## ordered Mg₀.₅Zn₀.₅S in Pmc2₁
PET-OMAD-S+D3(BJ) (machine-learned potential) results
average volume per atom: 20.3 Å^3/atom

## C40 TiSi₂ in P6₂22
PET-MAD-S 1.6 (machine-learned potential) results
average volume per atom: 13.9 Å^3/atom
experiment: TiSi2 (Fddd): volume 14.14 Å³/atom (diffraction)

## Sb₂AsS₂ in C2/m
r2SCAN+D3(BJ) results
average volume per atom: 24.4 Å^3/atom
experiment: volume 24.04 Å³/atom (diffraction)

## Ti₈ZnSb₂ in C2/m
r2SCAN results
average volume per atom: 17.6 Å^3/atom